Computed values

formula	space group	case	method	remark	result	experimental value
Co2NbSi	Fm-3m	-	PBEsol+SOC	-	electronic density of states near the Fermi level (within about 0.2 eV) 1.144 states/eV per atom; maximum local spin moment 0.805 μ_B; maximum on-site orbital magnetic moment (absolute value) 0.041 μ_B	-
GaPtZr	P-62m	-	DFT (r2SCAN)	-	electronic density of states near the Fermi level (within about 0.2 eV) 0.235 states/eV per atom	-
InRh2Pu2	P4/mbm	[110]–[001] shear strain: +4.5%	DFT-LDA	-	electronic density of states near the Fermi level (within about 0.2 eV) 2.799 states/eV per atom; spin polarization near the Fermi level 80.91 %; maximum local spin moment 4.571 μ_B	-
Cr2TiW2N5	P3m1	+2% biaxial strain in the (0001) plane	DFT (r2SCAN)	-	electronic density of states near the Fermi level (within about 0.2 eV) 0.439 states/eV per atom; spin polarization near the Fermi level 68.90 %; maximum local spin moment 1.872 μ_B	-
ZrSrPI	R3m	-	DFT-LDA	doubtful: the average over energy may be far from the value at the Fermi level itself, and can even change the other way	electronic density of states near the Fermi level (within about 0.2 eV) 0.429 states/eV per atom	-
ordered Mg0.25Cd0.75Se0.75Te0.25	Pmm2	-0.5% biaxial strain parallel to (001)	hybrid DFT (HSE06)	-	electronic density of states near the Fermi level (within about 0.2 eV) 0.036 states/eV per atom	-
hcp Ni	-	ε_[0001] = -1.5%, uniaxial	WC	-	electronic density of states near the Fermi level (within about 0.2 eV) 2.008 states/eV per atom; Fermi-surface average of v_F 2.096 10⁵ m/s; spin polarization near the Fermi level -82.88 %; maximum local spin moment 0.658 μ_B	unstrained Ni (Fm-3m): ordered moment = 0.6 μB (for Ni, reduced to saturation at 0 K)
Ti2Mn2VFeAl2	P-4m2	-	vdW-DF-C09	doubtful	electronic density of states near the Fermi level (within about 0.2 eV) 1.167 states/eV per atom; spin polarization near the Fermi level 8.44 %; maximum local spin moment 2.410 μ_B	-
TiV4C5	R-3m	-	hybrid DFT (HSE06)	-	electronic density of states near the Fermi level (within about 0.2 eV) 0.226 states/eV per atom	-
Pt8Ti	I4/mmm	-	DFT (r2SCAN)	-	electronic density of states near the Fermi level (within about 0.2 eV) 0.892 states/eV per atom	-
Bi4Au4Ca	I4/m	-	rMS-RPBEl	-	electronic density of states near the Fermi level (within about 0.2 eV) 0.368 states/eV per atom	-
ZrAgP2	P4/nmm	-	DFT (PBEsol)	-	electronic density of states near the Fermi level (within about 0.2 eV) 0.358 states/eV per atom	-
Ni2Au2W	C2/m	same cell size and shape as WPt2Ni2	OFR2	-	electronic density of states near the Fermi level (within about 0.2 eV) 0.603 states/eV per atom	-
LiBa2AuAs2	P-6m2	-	hybrid DFT (HSE06)	-	electronic density of states near the Fermi level (within about 0.2 eV) 0.010 states/eV per atom	-
AlFe3	I4/mmm	-3% biaxial strain parallel to (001)	DFT (PBEsol)	-	electronic density of states near the Fermi level (within about 0.2 eV) 0.970 states/eV per atom; spin polarization near the Fermi level -44.06 %; maximum local spin moment 2.276 μ_B; energy difference ΔE with respect to the unstrained lattice 5.222 meV atom⁻¹; direction-averaged in-plane stress σ_ip (positive for tension) -1.672 GPa	unstrained AlFe3 (Fm-3m): ordered moment = 2.2 μB (for Fe, Fe site with eight Fe neighbours)
Al5Ni2Ru3	P2/m	-	DFT (r2SCAN)	-	electronic density of states near the Fermi level (within about 0.2 eV) 0.197 states/eV per atom	-
BaPt3Cu2	P6/mmm	+2.4% uniaxial strain along [0001]	mBEEF	-	electronic density of states near the Fermi level (within about 0.2 eV) 0.420 states/eV per atom	-
Ga5NiLu	P4/mmm	-	DFT (PBEsol)	-	electronic density of states near the Fermi level (within about 0.2 eV) 0.367 states/eV per atom	-
CoSe2	C2/m	pressure: 6 GPa	mTASK	-	electronic density of states near the Fermi level (within about 0.2 eV) 0.246 states/eV per atom	-
PtIrGe2Si2	R-3m	same cell size and shape as IrNiGe2Si2	optB88-vdW	-	electronic density of states near the Fermi level (within about 0.2 eV) 0.197 states/eV per atom	-
VCsSb	P4/nmm	-	PBEsol+SOC	-	electronic density of states near the Fermi level (within about 0.2 eV) 1.107 states/eV per atom; maximum local spin moment 0.665 μ_B; maximum on-site orbital magnetic moment (absolute value) 0.014 μ_B	-
Au4NbMg3	P4/mmm	+2% (001) biaxial strain, out-of-plane dimension fixed	DFT (r2SCAN)	-	electronic density of states near the Fermi level (within about 0.2 eV) 0.408 states/eV per atom; energy difference ΔE with respect to the unstrained lattice 9.670 meV atom⁻¹; direction-averaged in-plane stress σ_ip (positive for tension) 4.181 GPa	-
PbPd5P	P4/mmm	-	HSEsol	-	electronic density of states near the Fermi level (within about 0.2 eV) 0.271 states/eV per atom	-
InAuSb	F-43m	on the lattice of InNiSb	DFT (PBEsol)	-	electronic density of states near the Fermi level (within about 0.2 eV) 0.528 states/eV per atom; Fermi-surface average of v_F 7.812 10⁵ m/s	-